| Compound | Symmetry | System | Method | Result | measured |
|---|---|---|---|---|---|
| rhombohedral TiTaV₂O₆ | R3 | - | r²SCAN | lattice constant a 5.130 Å; c-axis length 14.22 Å | - |
| LaAuCu₂ | - | (112̄0)-oriented film, around 9 Å in thickness, indices relative to the ordered structure's axes | PBEsol | lattice constant a 5.510 Å; length of lattice vector b 7.429 Å; average nearest-neighbour interatomic distance 2.623 Å; vertical height h between the lowest and highest atoms 6.451 Å | - |
| cubic FrCrN₂ | Fd3̄m | - | r²SCAN | lattice constant a 8.219 Å | - |
| LaIrSbO6 | P312 | - | r²SCAN | lattice constant a 5.295 Å; c-axis length 5.173 Å; crystal density 7.256 g/cc; average nearest-neighbour interatomic distance 2.055 Å; shortest interatomic contact 2.006 Å | - |
| hexagonal Y₂Ir₃Ga | P6₃/mmc | Si replacing Ga (SiGa), 1 of 6 replaced | r²SCAN | lattice constant a 5.531 Å; c-axis length 8.033 Å; ⟨d⟩ from the doped site to its 6 NNs 2.512 Å; volume change per atom -0.483 % | - |
| NaSO2 | P2/c | - | PBEsol | lattice constant a 6.430 Å; length of lattice vector b 6.475 Å; c-axis length 6.620 Å; crystal density 2.396 g/cc; average nearest-neighbour interatomic distance 1.726 Å; lattice parameter β (conventional cell) 118.9 ° | a = 6.404, b = 6.559, c = 6.586 Å (X-ray diffraction, on the paper's own axes), density = 2.37 g/cm³ |
| PdCuZn2 | P4/mmm | - | r²SCAN | lattice constant a 3.863 Å; c-axis length 3.560 Å | - |
| orthorhombic La₅Bi₄Sb | Immm | - | r²SCAN | lattice constant a 4.695 Å; length of lattice vector b 6.637 Å; c-axis length 23.46 Å; crystal density 7.504 g/cc; average nearest-neighbour interatomic distance 3.310 Å; mean separation ⟨d⟩ between lanthanum and its 6 closest neighbors 3.319 Å | - |